Calculated properties

| Formula | Symmetry | System | Theory | Remark | Result | experimental value |
|---|---|---|---|---|---|---|
| ordered W0.5Mo0.5O3 | P4/n, tetragonal | - | PBE0 | - | calculated maximum gap around the Fermi energy 2.625 eV; calculated gap between the highest occupied and lowest unoccupied levels 2.625 eV | - |
| ordered Ge0.2Si0.8 | Cm, monoclinic | - | PBEsol | - | calculated maximum gap around the Fermi energy 0.462 eV; calculated gap between the highest occupied and lowest unoccupied levels 0.462 eV | Ge0.2Si0.8 (alloy, amorphous): optical gap = 1.62 eV (film, hydrogenated (a-Si1-xGex:H), glow discharge) |
| Ta2O5 | Pmmn | - | PBEsol | - | calculated maximum gap around the Fermi energy 2.124 eV; calculated gap between the highest occupied and lowest unoccupied levels 2.124 eV | Ta2O5 (phase not stated): band gap = 4.0 eV |
| SnS2 | I41/amd | - | r2SCAN+rVV10 | - | calculated maximum gap around the Fermi energy 1.455 eV; calculated gap between the highest occupied and lowest unoccupied levels 1.455 eV | SnS2 (hexagonal, P-3m1): band gap = 2.22 eV (300 K) |
| vanadium(III) oxyfluoride | R-3m, rhombohedral | Ti atom occupying a vanadium lattice site (Ti_V), 1/8 substitution | PBEsol | - | calculated maximum gap around the Fermi energy 0.528 eV; calculated gap between the highest occupied and lowest unoccupied levels 0.000 eV | - |
| ordered Mg0.25Zn0.75O | Pm, monoclinic | - | vdW-DF-C09 | - | calculated maximum gap around the Fermi energy 1.408 eV; calculated gap between the highest occupied and lowest unoccupied levels 1.408 eV | Mg0.25Zn0.75O (alloy, wurtzite, P63mc): band gap = 3.8 eV (film, 300 K, optical absorption) |
| ordered Mg0.5Zn0.5O | R-3m, rhombohedral | neutral Mg vacancy (VMg), biaxially strained by -1.5% in the (0001) plane ({111} in cubic notation), cell of 28 atoms | HSE06+D3(BJ)-ATM | - | calculated maximum gap around the Fermi energy 4.146 eV; calculated gap between the highest occupied and lowest unoccupied levels 0.000 eV; total spin magnetic moment of the cell 2 μ_B; largest local magnetic moment (spin contribution) 0.210 μ_B | Mg0.5Zn0.5O (alloy): band gap = 4.5 eV (film) |
| KRbAl2Ge2O8 | P3 | - | r2SCAN | - | calculated maximum gap around the Fermi energy 4.468 eV; calculated gap between the highest occupied and lowest unoccupied levels 4.468 eV | - |
| Ga2AlInO6 | R3, rhombohedral | - | PBE | - | calculated maximum gap around the Fermi energy 2.739 eV; calculated gap between the highest occupied and lowest unoccupied levels 2.739 eV | - |
| SiGe5N8 | Pm | - | HSE06 | - | calculated maximum gap around the Fermi energy 4.099 eV; calculated gap between the highest occupied and lowest unoccupied levels 4.099 eV | - |
| lithium chromium oxide | C2/m, monoclinic | neutral O vacancy (VO), calculated in a cell of 32 atoms | HSE06 | - | calculated maximum gap around the Fermi energy 2.752 eV; calculated gap between the highest occupied and lowest unoccupied levels 2.752 eV; total spin magnetic moment of the cell 0.000 μ_B; largest local magnetic moment (spin contribution) 3.192 μ_B | - |
| MgCd4ZnS6 | P3m1, trigonal | neutral S vacancy (VS) (site 2 of 6), calculated in a cell of 36 atoms | revPBE | - | calculated maximum gap around the Fermi energy 1.835 eV; calculated gap between the highest occupied and lowest unoccupied levels 1.835 eV | - |
| HfZrO4 | P-4m2 | - | HSEsol | - | calculated maximum gap around the Fermi energy 5.892 eV; calculated gap between the highest occupied and lowest unoccupied levels 5.892 eV | - |
| Y3GaAlN5 | Cm, monoclinic | - | PW91 | - | calculated maximum gap around the Fermi energy 1.017 eV; calculated gap between the highest occupied and lowest unoccupied levels 1.017 eV | - |
| chalcopyrite zinc silicon phosphide | - | - | LDA | - | calculated maximum gap around the Fermi energy 1.111 eV; calculated gap between the highest occupied and lowest unoccupied levels 1.111 eV | band gap = 2.1 eV (chalcopyrite) |
| Cs3Rb3Cl3IBr2 | Cmm2, orthorhombic | Te atom occupying a Br lattice site (TeBr), 1/6 substitution | HSE06 | - | calculated maximum gap around the Fermi energy 2.949 eV; calculated gap between the highest occupied and lowest unoccupied levels 0.941 eV; total spin magnetic moment of the cell 1 μ_B; largest local magnetic moment (spin contribution) 0.662 μ_B | - |
| MgZnSi2N4 | Pc, monoclinic | neutral Mg vacancy (VMg), calculated in a cell of 32 atoms | PBEsol | - | calculated maximum gap around the Fermi energy 3.092 eV; calculated gap between the highest occupied and lowest unoccupied levels 0.000 eV | - |
| K2MgZnF6 | Fm-3m | neutral Mg-on-K antisite, 30-atom cell | PBE | doubtful | calculated maximum gap around the Fermi energy 4.625 eV; calculated gap between the highest occupied and lowest unoccupied levels 0.000 eV | - |
| orthorhombic lithium thiogallate | - | neutral S vacancy (VS) (site 1 of 2), calculated in a cell of 32 atoms | LDA | - | calculated maximum gap around the Fermi energy 2.402 eV; calculated gap between the highest occupied and lowest unoccupied levels 2.402 eV | undoped LiGaS2 (orthorhombic Pna21): band gap = 4.15 eV (single crystal, optical absorption) |
| Mg3ZnS4 | Pm-3m | Ag substituting for Zn, 1 in 4 | HSE06+D3(BJ) | - | calculated maximum gap around the Fermi energy 1.121 eV; calculated gap between the highest occupied and lowest unoccupied levels 0.000 eV | - |
| GaAl3O6 | R3 | F substituting for O (site 1 of 2), 1 in 24 | PBEsol | - | calculated maximum gap around the Fermi energy 4.136 eV; calculated gap between the highest occupied and lowest unoccupied levels 0.000 eV | GaAl3O6 (alloy, R-3c): band gap = 7.88 eV (film, XPS energy-loss onset) |
| ordered In0.5Al0.5N | R-3m, rhombohedral | neutral O interstitial defect (O_i), biaxial ε_∥ = -0.5%, (0001) plane in the ordered lattice's basis, cell size 28 atoms | HSE06@PBE | - | calculated maximum gap around the Fermi energy 2.975 eV; calculated gap between the highest occupied and lowest unoccupied levels 2.975 eV | In0.5Al0.5N (alloy, wurtzite, P63mc): optical gap = 2.56 eV (film, sputtered on sapphire, degenerate n-type 10^20-10^21 cm-3, Burstein-Moss shifted) |
| CdI2-type hafnium disulfide | - | I atom occupying a S lattice site (IS), (0001)-oriented, in-plane biaxial strain of +1.6%, 1 of 18 sites doped | PBE | - | calculated maximum gap around the Fermi energy 1.203 eV; calculated gap between the highest occupied and lowest unoccupied levels 0.000 eV | undoped HfS2 (P-3m1): band gap = 1.9 eV |
| InGaSeTe | R3m | - | r2SCAN+D3(BJ) | - | calculated maximum gap around the Fermi energy 0.954 eV; calculated gap between the highest occupied and lowest unoccupied levels 0.954 eV | - |